GGA-PBEsol predicts that the (001) surface of Na2LiNi3O6 (#2) (film thickness 18.6 Å) has a largest spin moment on one atom of 0.730 μB.
Experiment gives GdPtBi (F-43m) an ordered moment of 7.6 μB (half-Heusler (MgAgAs type), for Gd, 0 K, neutron powder diffraction). GGA-PBEsol gives GdPtBi (F-43m) a largest spin moment on one atom of 7.060 μB.
GGA-PBEsol gives carbon on the nitrogen site in wurtzite aluminium nitride (#186) (doped with 5.56% carbon and biaxially strained by -0.5% in the (0001) plane) a largest spin moment on one atom of 0.278 μB.
GGA-PBEsol gives the (110) surface of CsCl-type GdZn (film thickness 5.0 Å) a largest spin moment on one atom of 6.933 μB.
RPBE predicts that a neutral Y-on-Ta antisite in M'-YTaO4 (P2/c) (24-atom cell) has a largest spin moment on one atom of 0.477 μB.
Measurements on Mn2V2O7 (alpha, triclinic, P-1) find an ordered moment of 5.19 μB (single crystal, for Mn, 4 K, single-crystal neutron diffraction refinement). GGA-PBEsol gives β-manganese(II) pyrovanadate a largest spin moment on one atom of 4.554 μB.
GGA-PBEsol predicts that La3VO6 (#189) has a largest spin moment on one atom of 1.614 μB.
GGA-PBE gives lithium on the nickel site (site 1 of 3) in FeNi5O6 (#12) (1/10 substitution) (remark: not the ground state) a largest spin moment on one atom of 3.626 μB.
GGA-PBEsol gives antimony on the cadmium site in CdZn3S4 (#215) (1/4 substitution) a largest spin moment on one atom of 0.181 μB.
optB88-vdW predicts that a sheet of MoPtS3Se (Pm) (2 layers) has a largest spin moment on one atom of 0.001 μB.
SCAN predicts that Cd substituting for In (site 1 of 2) in In2AlGaS6 (R3) (1 in 6) has a largest spin moment on one atom of 0.093 μB.
GGA-PBE gives a neutral niobium-on-lithium antisite defect in ilmenite LN (40-site supercell) (remark: doubtful) a largest spin moment on one atom of 0.737 μB.
Experimentally, MnPS3 (C2/m) has an ordered moment of 4.43 μB (monoclinic layered, antiferromagnetic, for Mn, neutron powder diffraction). r2SCAN+rVV10 gives MnPS3 (manganese thiophosphate) (#12) (remark: not the ground state) a largest spin moment on one atom of 4.421 μB.
GGA-PBEsol predicts that the (11-20) surface of AgCrSeTe (#160) (film thickness 4.3 Å) has a largest spin moment on one atom of 3.137 μB.
GGA-PBEsol predicts that the (11-20) surface of O3-type NaCrS2 (R-3m) (5.3 Å film) has a largest spin moment on one atom of 2.844 μB.
r2SCAN+rVV10 predicts that the (0001) surface of hexagonal gadolinium(III) oxide (film thickness 5.8 Å) has a largest spin moment on one atom of 6.752 μB.
PBE+D3(BJ) gives an ultrathin sheet of Ge2MoCrTe6 (#146) (1 monolayer) a largest spin moment on one atom of 2.874 μB.
Experimentally, Ni3TeO6 (R3) has an ordered moment of 1.93 μB (for Ni, 1.5 K, neutron powder diffraction). r2SCAN+rVV10 predicts that Ni3TeO6 (R3) has a largest spin moment on one atom of 1.643 μB.
LDA+U gives Mn2CoZnF8 (#10) a largest spin moment on one atom of 4.647 μB and an energy of mixing from Co3ZnF8 and Mn3ZnF8 in the P2/m structure of 1.912 meV/atom.
GGA-PBEsol predicts that zinc on the gallium site in InGaAl2O6 (#146) (1/4 substitution) has a largest spin moment on one atom of 0.095 μB.
GGA-PBEsol predicts that a neutral missing silicon atom in willemite-II trisilicon tetranitride (28-site supercell) (remark: doubtful) has a largest spin moment on one atom of 0.232 μB.
vdW-DF-C09 gives an ultrathin sheet of ReAg2Cl6 (#148) (2 layers thick) a largest spin moment on one atom of 2.103 μB.
GGA-PBEsol predicts that Zr2TaRuO8 (#44) has a largest spin moment on one atom of 0.771 μB.
DFT-LDA gives an ultrathin sheet of MnBi2P2I2 (#166) (2 layers thick) a largest spin moment on one atom of 4.089 μB.
r2SCAN meta-GGA gives strontium on the potassium site in high-pressure rhombohedral KO3Cl (1/7 substitution) a largest spin moment on one atom of 0.089 μB.
GGA-PBEsol gives nitrogen on the oxygen site (3-fold site) in ZrO2 (zirconium oxide) (#62) (12.5% N substitution) (remark: doubtful) a largest spin moment on one atom of 0.497 μB.
HSEsol gives ScFeCl6 (R3) a largest spin moment on one atom of 4.088 μB.
GGA-PBEsol predicts that a neutral titanium-on-indium antisite defect in InTiF4 (#215) (24-site supercell) (remark: doubtful) has a largest spin moment on one atom of 1.131 μB.
GGA-PBEsol predicts that N substituting for O in BaSrTiZrO6 (F-43m) (16.7% N) (remark: doubtful) has a largest spin moment on one atom of 0.498 μB.
In experiments on TiCoO3 (R-3), the ordered moment is 3.08 μB (ilmenite, for Co, 1.5 K, neutron powder diffraction). PBE+U gives ilmenite TiCoO3 a largest spin moment on one atom of 2.621 μB.
r2SCAN meta-GGA predicts that the (11-20) surface of CuCrS2 (copper chromium disulfide) (#160) (film thickness 5.2 Å) has a largest spin moment on one atom of 3.025 μB.
GGA-PBEsol gives TiNbO4 (#22) a largest spin moment on one atom of 0.296 μB.